Simulation summary

* HfTiO4 [I-4m2], (100) surface, 5.9 Å film: DFT-HSE06 calculated minimum direct energy gap 4.367 eV
* wurtzite InN [P63mc], (10-10) surface, 9.1 Å film: DFT-HSE06 calculated minimum direct energy gap 1.039 eV [experiment: bulk InN (P63mc): band gap = 0.7 eV (photoluminescence)]
* wurtzite BeTe [P63mc], (11-20) surface, 16.0 Å film: DFT-HSE06 calculated minimum direct energy gap 2.978 eV [experiment: bulk BeTe (F-43m): smallest direct gap = 4.1 eV (298 K)]
* C [Fd-3m], (110) surface, 5.0 Å film, hydrogen-capped: DFT-PBE calculated minimum direct energy gap 2.314 eV [experiment: bulk C (diamond, Fd-3m): smallest direct gap = 7.3 eV]
* tetragonal AlGaAs₂ [P-4m2], (100) facet, 18.3 Å slab: HSE06@PBE calculated minimum direct energy gap 1.807 eV
* tetragonal AlScGaN₃ [I4mm], (110) facet, 8.6 Å slab: DFT-PBEsol calculated minimum direct energy gap 1.595 eV
* tetragonal HfZrO₄ [I4₁/a]: WC calculated minimum direct energy gap 4.293 eV
* rhombohedral In₂O₃, (0001) facet, 4.8 Å slab: DFT-PBEsol calculated minimum direct energy gap 1.226 eV [experiment: bulk In2O3 (cubic bixbyite, Ia-3): band gap = 2.9 eV]
* orthorhombic CsCuO [Cmcm]: DFT-PBEsol calculated minimum direct energy gap 1.109 eV
* tetragonal LiScO₂ [P4₁2₁2], (001) facet, 4.9 Å slab: DFT-HSE06 calculated minimum direct energy gap 4.297 eV
* Bi2Te3 [R-3m], sheet, 3 layers: DFT-HSE06 calculated minimum direct energy gap 0.766 eV [experiment: bulk Bi2Te3 (R-3m): smallest direct gap = 0.18 eV]
* Li2SiO3 [Cmc21], (110) surface, 9.2 Å film: HSE06@PBE calculated minimum direct energy gap 6.378 eV
* rhombohedral RbLaO₂ [R-3m]: HSE06@PBE calculated minimum direct energy gap 5.052 eV
* trigonal InGaS₂ [P-3m1], two-dimensional crystal, 2-layer-thick film: HSE06@PBE calculated minimum direct energy gap 2.387 eV
* ZrO₂, (100) surface slab, ≈9 Å thick, Zr → Hf substitution at the outermost Zr sites: HSE03 calculated minimum direct energy gap 4.417 eV
* orthorhombic Si₂N₂O [Cmc2₁], (010) facet, 11.0 Å slab: HSEsol calculated minimum direct energy gap 4.692 eV